Compound, Symmetry, Case, Method, Remark, Theoretical VBM–CBM gap [eV], experimental value
monoclinic BiSb3Se4Te2, "Cm, monoclinic", "nanosheet, 3L", HSE03, doubtful: the result may owe much to the strain of another method's geometry, 0.93, -
rhombohedral AsP, "R-3m, rhombohedral", "nanosheet, 3L", HSE06+D3(BJ), -, 0.00, "bulk P0.5As0.5 (alloy, Cmce): band gap = 0.26 eV (absorption edge from polarised infrared reflection)"
trigonal Co5Pd(10-10) surface, "P-3m1, trigonal", d_slab = 4.4 Å, HISS, -, 0.00, -
orthorhombic B2AlIn5Sb4As4, "Imm2, orthorhombic", -, DFT (r2SCAN), -, 0.00, -
Hf5MnRh4, P4/mmm, "(110) surface, 6.8 Å film", hybrid DFT (HSE06), -, 0.00, -
rhombohedral KIrF6, "R-3m, rhombohedral", -, r2SCAN+rVV10, -, 0.35, -
tetragonal MgLaSn, "P4/nmm, tetragonal", -, DFT-PBEsol, -, 0.00, -
Sc6S5, C2/m, "(110) surface, 10.3 Å film", hybrid DFT (HSE06), -, 0.00, -
orthorhombic RbCu2I3(001) surface, "Pnma, orthorhombic", d_slab = 16.6 Å, HSE12s, -, 3.80, -
hexagonal Ti2TaCu6(10-10) surface, "P6/mmm, hexagonal", d_slab = 12.6 Å, hybrid DFT (HSE06), -, 0.00, -
monoclinic SnSe5, "C2/m, monoclinic", "nanosheet, 4L", HSE12s, -, 0.86, -
monoclinic Pd2SeS3, "Pc, monoclinic", -, HISS, -, 1.38, -
orthorhombic NbSe5, "Cmcm, orthorhombic", "nanosheet, 2L", rVV10, -, 0.00, -
tetragonal RhNi2Al3(110) surface, "P4/mmm, tetragonal", d_slab = 12.3 Å, HISS, -, 0.00, -
CsRbAuP, Ama2, -, DD-RSH-CAM, -, 1.88, -
chalcopyrite AgGaSe2, I-42d, -, evGW0@r2SCAN, -, 1.37, band gap = 1.83 eV